DFT results

crystal; space group; system; method; remark; result; measured
ordered In0.6Al0.4As; R3m; -; LDA; -; calculated Eg (direct) 0.216 eV; -
BaSn3Te4; Cmmm; -; r²SCAN; -; average volume per atom 35.5 A^3/atom; -
ordered W0.5Mo0.5; Cmmm; -; r²SCAN; -; E_f 0.00 eV/atom; -
SrMgZn2Ge2; P-3m1; (0001) in-plane biaxial strain of -1.6%; PET-MAD-S 1.6 (machine-learned potential); -; lowest optical phonon frequency at Γ (imaginary shown as negative) 75.22 cm^-1; -
rhombohedral Bi2Te3; R-3m; -2.4% uniaxial strain along [1-100]; HSE06+D3; -; average volume per atom 34.2 A^3/atom; unstrained Bi2Te3 (R-3m): volume = 33.95 Å³/atom (diffraction)
MgHf2C; R-3m; -; HSE06; -; average volume per atom 18.1 A^3/atom; -
B2 PtAl; Pm-3m; -; PET-OMat-S (machine-learned potential); -; average volume per atom 14.8 A^3/atom; -
BiAlF6; R-3; pressurized to 4 GPa; GGA-PBEsol; -; lowest optical phonon frequency at Γ (imaginary shown as negative) 111.1 cm^-1; -
SrAg3Ga; I4mm; -; r2SCAN-L; -; average volume per atom 23.1 A^3/atom; -
Re4S4Te3Se; R3m; (0001) in-plane biaxial strain of +1%; GGA-PBEsol; -; "near-Fermi-level density of states (DOS, window half-width ≈ 0.4 eV) 0.132 states/eV per atom; total energy per atom referenced to zero strain 2.231 meV/atom; direction-averaged in-plane stress σip (positive for tension) 1.719 GPa"; -
Ga3In2As4Sb; R3m; -; LDA; -; average volume per atom 25.5 A^3/atom; -
tetragonal diiron boride; I4/mcm; pressurized to 8 GPa; PET-OMat-S (machine-learned potential); -; lowest optical phonon frequency at Γ (imaginary shown as negative) 116.1 cm^-1; -
Hf2TiS5Se; Cm; -; optB88-vdW; doubtful; average electron effective mass 0.64 m_0; -
AgZrZnSn; Pmmm; -; PET-MAD-S 1.6 (machine-learned potential); -; "isotropic shear modulus μ (Hill approximation) 43.98 GPa; polycrystalline Young's modulus (Hill) 114.8 GPa; Poisson's ratio (Hill) 0.305; longitudinal wave velocity of the polycrystalline aggregate 4.307 km/s; polycrystalline shear wave velocity 2.282 km/s; elastic Debye temperature θD 285.4 K"; -
AgRhS2; R3m; -; r²SCAN; -; ΔE (vs. R-3m phase) 40.33 meV/atom; -
Sr4Sb2O; I4mm; -; GGA-PBEsol; -; "D_calc 4.869 g/cc; mean nearest-neighbour distance 2.837 Å; cell parameter a 4.918 Å; c lattice constant 17.20 Å; average distance from the Sb site to its 9 nearest neighbors 3.451 Å"; -
SrFeF6; R-3; -; SOGGA11; doubtful: the average over energy may be far from the value at the Fermi level itself, and can even change the other way; near-Fermi-level density of states (DOS, window half-width ≈ 0.2 eV) 1.012 states/eV per atom; -
Ca4PbTe5; I4/mmm; [100]–[001] shear strain: +1.8%; HSE06; -; calculated bandgap energy 1.72 eV; -
CaAg2Sn; P4/mmm; -; PET-OMat-S (machine-learned potential); -; E_f -0.26 eV/atom; -
LaCu2Zn2; I4/mmm; (110) in-plane biaxial strain of +1%; HSE06; without LO-TO splitting; highest Γ-point phonon frequency 172 cm^-1; -
Ca2C4N4Se3S; P1; -; MACE-MPA-0+D3(BJ) (machine-learned potential); doubtful: the cell and its end members may not have kept one structure; E_mix (ref. CaC2N2S2 and CaC2N2Se2, both C2/c) 2.238 meV/atom; -
Ti2Pt3Ga; P4/mmm; -; GGA-PBEsol; -; E_f -0.79 eV/atom; -
HfMnPt2; I4/mmm; -; r²SCAN; without LO-TO splitting; highest Γ-point phonon frequency 217 cm^-1; -
Lu2Mn3NiGa4; C222; -; GGA-PBEsol; not the ground state; net magnetic moment μ 0.72 μ_B/atom; -